- cubic praseodymium boride PrB6 (space group Pm-3m, #221): r2SCANh volume 10 Å3/atom; vs experiment: volume = 10.00 Å³/atom (diffraction)